{"formula": "digallium trisulfide (Ga2S3)", "sg": "R-3c", "expt.": "Ga2S3 (Cc): band gap = 3.2 eV", "xc": "rSCAN", "computed minimum direct band gap [eV]": 1.303}
{"formula": "wurtzite BeTe", "sg": "P63mc", "expt.": "BeTe (F-43m): smallest direct gap = 4.1 eV (298 K)", "xc": "HSE", "computed minimum direct band gap [eV]": 3.544}
{"formula": "Janus SnSSe", "sg": "P3m1", "case": "(0001) biaxial strain, ε = +1%", "xc": "HSE", "computed minimum direct band gap [eV]": 1.796}
{"formula": "CaMg2Sb2", "sg": "P-3m1", "case": "(0001) biaxial strain, ε = +0.5%", "xc": "GGA-PBEsol", "computed minimum direct band gap [eV]": 1.251}
{"formula": "AlB2N2P", "sg": "I-4m2", "case": "uniaxially strained by -1.2% along [100]", "xc": "HSE06@PBE", "computed minimum direct band gap [eV]": 2.055}
{"formula": "SrAlGeH", "sg": "P3m1", "xc": "GGA-PBEsol", "computed minimum direct band gap [eV]": 1.310}
{"formula": "BeCdSSe", "sg": "P3m1", "case": "(0001) biaxial strain, ε = -2.25%", "xc": "GLLB-SC", "computed minimum direct band gap [eV]": 1.752}
{"formula": "gallium mononitride (GaN)", "case": "uniaxially strained by -3% along [0001]", "expt.": "unstrained GaN (wurtzite, P63mc): band gap = 3.5 eV (300 K)", "xc": "HSE06@PBE", "computed minimum direct band gap [eV]": 3.272}
{"formula": "potassium iododichloride (KICl2)", "sg": "R-3m", "xc": "PBEsol0", "computed minimum direct band gap [eV]": 4.126}
{"formula": "diberyllium carbide (Be2C)", "sg": "Fm-3m", "xc": "GW (G₀W₀@PBE)", "computed minimum direct band gap [eV]": 5.317}
{"formula": "wurtzite ZnO", "sg": "P63mc", "case": "+0.75% uniaxial strain along [0001]", "expt.": "unstrained ZnO (P63mc): band gap = 3.4 eV", "xc": "GW (G₀W₀@PBE)", "computed minimum direct band gap [eV]": 1.829}
{"formula": "sanmartinite (zinc tungsten oxide)", "xc": "GGA-PBEsol", "computed minimum direct band gap [eV]": 2.843}
{"formula": "KLiS", "sg": "P4/nmm", "xc": "GW (G₀W₀@PBEsol)", "computed minimum direct band gap [eV]": 4.838}
{"formula": "ScAlN2", "sg": "P-4m2", "case": "(100) biaxial strain, ε = +1.5%", "xc": "HSEsol", "computed minimum direct band gap [eV]": 4.177}
{"formula": "RbO3F", "sg": "R3m", "xc": "GW (G₀W₀@PBEsol)", "computed minimum direct band gap [eV]": 5.500}
{"formula": "AlBN2", "sg": "P-4m2", "case": "-1% biaxial strain in the (110) plane", "xc": "HSE06@PBE", "computed minimum direct band gap [eV]": 4.359}
{"formula": "w-boron nitride", "case": "(10-10) biaxial strain, ε = +1%", "expt.": "BN (hexagonal (layered), P63/mmc): smallest direct gap = 6.42 eV (film, 300 K, photocurrent excitation spectroscopy)", "xc": "LDA", "computed minimum direct band gap [eV]": 8.068}
{"formula": "potassium tetrafluoropalladate(II) (K2PdF4)", "sg": "P4/mmm", "xc": "PBE0@PBE", "computed minimum direct band gap [eV]": 4.067}
{"formula": "Al2AsSb", "sg": "P-4m2", "xc": "GW (G₀W₀@PBE)", "computed minimum direct band gap [eV]": 1.325}
{"formula": "GeSi3", "sg": "P3m1", "case": "(0001) biaxial strain, ε = -0.8%", "xc": "GFN1-xTB (tight binding)", "computed minimum direct band gap [eV]": 0.750}
{"formula": "wurtzite AlN", "sg": "P63mc", "expt.": "band gap = 6.1 eV", "xc": "GW (G₀W₀@PBE)", "computed minimum direct band gap [eV]": 5.652}
{"formula": "NaCl-type calcium monosulfide", "case": "4 GPa", "expt.": "CaS (Fm-3m) at ambient pressure: smallest direct gap = 5.3 eV", "xc": "HSE06@PBE", "computed minimum direct band gap [eV]": 4.287}
{"formula": "cubic cadmium(II) sulfide", "sg": "F-43m", "expt.": "band gap = 2.5 eV", "xc": "r2SCAN+D4", "computed minimum direct band gap [eV]": 1.558}
{"formula": "GaAl2PAs2", "sg": "P3m1", "xc": "PBEsol+D3(BJ)", "computed minimum direct band gap [eV]": 1.368}
{"formula": "2H-carborundum", "sg": "P63mc", "case": "wurtzite-type initial configuration", "expt.": "SiC (cubic, F-43m): smallest direct gap = 6.0 eV (300 K)", "xc": "r²SCAN", "computed minimum direct band gap [eV]": 4.486}
{"formula": "CdSnSSe", "sg": "R3m", "xc": "SCAN", "computed minimum direct band gap [eV]": 0.747}
{"formula": "rock-salt strontium monosulfide", "case": "8 GPa", "expt.": "SrS (NaCl type, Fm-3m) at ambient pressure: smallest direct gap = 4.83 eV (single crystal, 2 K, direct gap at X point)", "xc": "GW (G₀W₀@LDA)", "computed minimum direct band gap [eV]": 4.199}
{"formula": "Ruddlesden-Popper distrontium titanate", "case": "(001) biaxial strain, ε = -2%", "xc": "GW (G₀W₀@PBE)", "computed minimum direct band gap [eV]": 4.109}
{"formula": "LiF", "sg": "Fm-3m", "case": "+1% biaxial strain in the (111) plane", "expt.": "unstrained LiF (Fm-3m): band gap = 13.7 eV (single crystal, direct)", "xc": "GW (G₀W₀@PBE)", "computed minimum direct band gap [eV]": 13.33}
{"formula": "CaZn2P2", "sg": "P-3m1", "xc": "HSE06@PBE", "computed minimum direct band gap [eV]": 1.926}
{"formula": "vacancy-ordered double perovskite cesium hexabromotellurate(IV)", "xc": "HSE06@PBE", "computed minimum direct band gap [eV]": 2.936}
{"formula": "calcium dibromide (CaBr2)", "sg": "Fm-3m", "xc": "r2SCANh", "computed minimum direct band gap [eV]": 5.014}